LDA (VWN) gives the (0001) surface plane of hexagonal LiHg₃ [No. 194] (4.8 Å film) (remark: doubtful: it includes the strain energy of another functional's geometry) a surface energy γ of 0.66 J/m².
GGA-PBEsol predicts that the (0 1 0) surface plane of monoclinic SnGeSb₂Te₅ [No. 8] (9.2 Å film) has a surface energy γ of 0.28 J/m².
DFT-LDA predicts that the V_{Ti} (q = 0) defect in tetragonal titanium mononitride [No. 139] (under -4.5% of biaxial strain in the (001) plane, 32-atom cell, N-rich) has a formation energy of -0.70 eV.
PET-OMat-S (machine-learned potential) gives LuReNiAl [F-43m] a cell volume per atom of 15.9 Å³ per atom.
GGA-PBE gives trigonal ordered ZnS₀.₅Se₀.₅ [No. 156] a computed width of the largest electronic gap close to EF of 1.395 eV and a computed E_gap (HOMO-LUMO) of 1.395 eV.
revPBE predicts that a (0001)-cut slab of LaAu₃ (about 7 Å thick) has a vacuum work function of 3.51 eV.
r²SCAN gives Ba2Pd4Bi3As [I4mm] a density of states within about 0.4 eV of the Fermi energy of 0.514 states/eV per atom.
GGA-PBEsol predicts that a (110)-cut slab of PtNiGeSi (about 7 Å thick ({110} on the underlying tetragonal axes), with V for the outermost Ge) has a net spin moment of 0.17 μ_B/atom.
HSE06@PBE predicts that ilmenite-type magnesium metagermanate [No. 148] has a computed band gap of 6.05 eV. As measured, MgGeO3 (Pbca) has an optical gap of 5.68 eV (polycrystal, 295 K, diffuse reflectance).
GGA-PBEsol predicts that monoclinic Y₃ScGaInN₆ [No. 8] has an average electron effective mass of 0.29 m0.
r²SCAN predicts that C15 HfZn₂ [No. 227] (remark: doubtful) has a density of states within about 0.4 eV of the Fermi energy of 0.866 states/eV per atom.
GGA-PBEsol predicts that O substituting for N (next to 6 W) in W2MoN3 [P-6m2] (under +2% of biaxial strain in the (0001) plane, 1 in 12) has a density of states within about 0.4 eV of the Fermi energy of 0.534 states/eV per atom.
GGA-PBE predicts that the (112̄0) surface plane of trigonal W₂Ag [No. 164] (4.6 Å film) has a density of states within about 0.2 eV of the Fermi energy of 0.965 states/eV per atom.
r²SCAN gives monoclinic SnCSi₆ [No. 6] a frequency of the highest optical mode at Γ in the computed cell of 738.0 cm⁻¹.
DFT-LDA gives a sheet of WMo2S6 [Cm] (1 layer) an ionization potential (IP) of 6.14 eV.
r²SCAN gives the (0 1 0) surface plane of monoclinic Pb₃Se₂Te [No. 15] (19.8 Å film) an ionization potential (IP) of 4.78 eV.